Crystal & Symmetry & Case & Method & Remark & Result & experiment \\
\hline
LiRhSn & Cmcm, orthorhombic & - & DFT (PBEsol) & - & net magnetization 0.0 μB per atom & - \\
Cs₃HgInTeS₃ & P2₁/c, monoclinic & - & DFT (r2SCAN) & - & average volume per atom 38 A^3/atom & - \\
La2Au & Pnma & (111) surface & DFT (PBEsol) & perhaps lowered by a distortion & E_surf 1.0 J/m² & - \\
ThMo₆Se₈ & R3̄, rhombohedral & - & DFT (r2SCAN) & - & calculated energy band gap 0.9 eV & - \\
Ca₂MgSi₂ & P4/mbm, tetragonal & - & DFT (r2SCAN) & - & shear modulus of elasticity 37 GPa; Young's modulus (Y) 90 GPa & - \\
Ho₂MgTe₄ & Fd3̄m, cubic & - & DFT (r2SCAN) & 4f moments left out & net magnetization 0.0 μB per atom & - \\
CaLa3Hf2Ru2O12 & P1 & (-112) surface & DFT (r2SCAN) & - & E_surf 1.4 J/m² & - \\
W₂Ge & P4/nmm, tetragonal & (001) surface plane, slab: large & RPBE & - & DFT-RPBE adsorption energy E_ads of H 0.09 eV; DFT-RPBE adsorption energy E_ads of Cl -0.46 eV; difference in energy of adsorption (H minus Cl) at the GGA-RPBE level 0.55 eV & - \\
Ca₃ZnO₄ & P1̄, triclinic & - & DFT (r2SCAN) & - & average volume per atom 13 A^3/atom & - \\
MoRu₂ & P6₃/mmc, hexagonal & - & DFT (r2SCAN) & - & net magnetization 0.0 μB per atom & - \\
Y₂O₂(CO₃) & C2/c, monoclinic & - & DFT (r2SCAN) & - & shear modulus of elasticity 66 GPa; Young's modulus (Y) 171 GPa & - \\
Nd2Ir2O7 & Cmc21 & - & DFT (r2SCAN) & 4f moments left out; the magnetic order is undecided & largest site-resolved magnetic moment 0.44 Bohr magnetons; volume magnetization μ0M 0.14 T; magnitude of the spin polarisation of the Fermi-level density of states 46 %; lowest energy among non-FM spin configurations, referenced to FM -1 meV per magnetic atom & Nd2Ir2O7 (pyrochlore, Fd-3m): ordered moment 2.4 μB (powder, for Nd, neutron scattering) \\
CsNi₃FeO₈ & R3̄m, rhombohedral & - & r2SCAN+U & - & shear modulus of elasticity 29 GPa; Young's modulus (Y) 74 GPa & - \\
TmAlO₃ perovskite & - & - & hybrid DFT (HSE06) & - & average volume per atom 10 A^3/atom & - \\
Cu₂BeSiTe₄ & Pc, monoclinic & - & DD-RSH-CAM with spin-orbit coupling & - & calculated energy band gap 1.2 eV & - \\
HfIn2SiTe & P4/nmm & - & r2SCAN+rVV10 & - & weighted surface energy γ̄ (Wulff shape) 0.67 J/m²; area fraction of the dominant facet family in the Wulff shape 50 %; Wulff shape flatness 2.55; elongation of the equilibrium crystal shape 1; sphericity of the Wulff shape 0.81; energy of formation of a 5 nm nanocrystal -0.311 eV per atom & - \\
Sr₃Zn₂Sc₂As₂O₅ & I4/mmm, tetragonal & (105) surface plane & DFT (r2SCAN) & may be polar & E_surf 1.0 J/m² & - \\
Fe₃N & C222₁, orthorhombic & - & DFT (r2SCAN) & - & average volume per atom 10 A^3/atom & Fe3N (P6322): volume 10.58 Å³/atom (diffraction) \\
Ni5SiO7 & C2/m & - & r2SCAN+U & - & average volume per atom 9 A^3/atom & - \\
Hg₅CdZn₂S₈ & P4̄2m, tetragonal & - & DFT (r2SCAN) & - & hydrogenic donor binding energy 3.6 meV; orbit radius of a donor electron in the hydrogenic model 116.7 Å; static dielectric constant for point-charge screening 17.2 & - \\
Fe₂Co & P3̄m1, trigonal & (101̄2) surface plane, slab: large & RPBE & - & DFT-RPBE adsorption energy E_ads of H -0.53 eV; DFT-RPBE adsorption energy E_ads of N -0.79 eV; difference in energy of adsorption (H minus N) at the GGA-RPBE level 0.26 eV & - \\
NbFe10Co16Ni8Ga13 & Pmm2 & (001) surface & DFT (r2SCAN) & on the NbNi4Ga3 side of (001), next to Nb and Ni & r2SCAN dissociative adsorption energy of NH₃ (adjacent fragments) -1.52 eV & - \\
LaBi3O6 & P1 & - & DFT (r2SCAN) & - & formation energy -1.9 eV per atom & - \\
Li4Cu2AlSn2BS10 & P2221 & - & hybrid DFT (HSE06) & - & mass density 3.20 g/cm3; energy relative to competing phases 39 meV per atom & - \\
NaMg₂GaTe₄ & C2/m, monoclinic & (001) surface plane & r2SCAN+rVV10 & - & ionisation energy 4.2 eV & - \\
Tl₂BaSiS₄ & P2₁/c, monoclinic & (100) surface plane & HSE06, as a correction to r2SCAN+rVV10 & - & HSE06 electron affinity 2.38 eV & - \\
Bi₂Mn(TeO₆)(SeO₄)₂ & P3̄1c, trigonal & - & hybrid DFT (HSE06) & - & calculated smallest direct band-gap energy Eg,dir 3.20 eV; calculated Eg (with SOC) 3.17 eV & - \\
Ni₁₃OsO₁₄ & R3̄, rhombohedral & - & r2SCAN+U & - & bulk modulus 215 GPa & - \\
NaCl-type SrO & - & - & hybrid DFT (HSE06) & - & formation energy -2.8 eV per atom & formation enthalpy -589.1 kJ/mol (298 K) \\
MnFeCr₁₀N₁₂ & P4mm, tetragonal & neutral nitrogen vacancy (V_N) & DFT (r2SCAN) & - & net magnetic moment of the vacancy supercell relative to the pristine supercell 2.11 Bohr magnetons & - \\
LiTa₂Se₄ & Pmma, orthorhombic & - & DFT (r2SCAN) & - & shear modulus of elasticity 38 GPa; Young's modulus (Y) 93 GPa & - \\
Ti2Fe3Si & Immm & - & r2SCAN+rVV10 & - & mass density 6.92 g/cm3; energy relative to competing phases 77 meV per atom; cohesive energy of the solid 5.32 eV per atom & - \\